{"compound": "AgHgPTe₄", "space_group": "No. 7", "method": "DFT-PBEsol", "remark": "doubtful: the gap is so narrow that the bands may be inverted", "electron effective mass [m0]": 0.05}
{"compound": "InAl₃P₂Sb₂", "space_group": "No. 115", "method": "DFT-r2SCAN", "softest optical mode frequency at q = 0 (negative if unstable) [cm⁻¹]": 61.77}
{"compound": "MgZn₅S₂Se₄", "space_group": "No. 8", "method": "HSE03", "theoretical lowest direct band-gap energy E_dir [eV]": 2.523}
{"compound": "Mg3MnSe2Te2", "space_group": "R3m", "method": "DFT-HSE06", "remark": "not the ground state", "ΔEf [eV atom⁻¹]": -1.12}
{"compound": "Al₄AsSbBi₂", "space_group": "No. 10", "system": "at 1 GPa", "method": "PET-MAD-S 1.6 (machine-learned potential)", "V/N [A^3/atom]": 23.0}
{"compound": "BeSnPAs", "space_group": "No. 24", "method": "DD-r2SCANH", "theoretical energy band gap [eV]": 1.36}
{"compound": "Zr₂AuZn", "space_group": "No. 25", "method": "DFT-PBEsol", "ΔEf [eV atom⁻¹]": -0.39}
{"compound": "RhIn", "space_group": "No. 198", "method": "DFT-PBEsol", "ΔEf [eV atom⁻¹]": -0.31}
{"compound": "CsAuCdTe₂", "space_group": "No. 67", "method": "DFT (LDA)", "remark": "doubtful: it includes the strain energy of another functional's geometry", "ΔEf [eV atom⁻¹]": -0.49}
{"compound": "Cs2SrZnBi2", "space_group": "P-4m2", "method": "DFT-r2SCAN", "ΔEf [eV atom⁻¹]": -0.60}
{"compound": "ε-InSe", "method": "HSEsol", "theoretical lowest direct band-gap energy E_dir [eV]": 1.042, "experiment": "band gap 1.31 eV (4 K, near-band-edge photoluminescence peak)"}
{"compound": "Fe₂As", "space_group": "No. 129", "method": "DFT-HSE06", "theoretical energy band gap [eV]": 0.00, "experiment": "band gap 0 eV (metallic, no gap)"}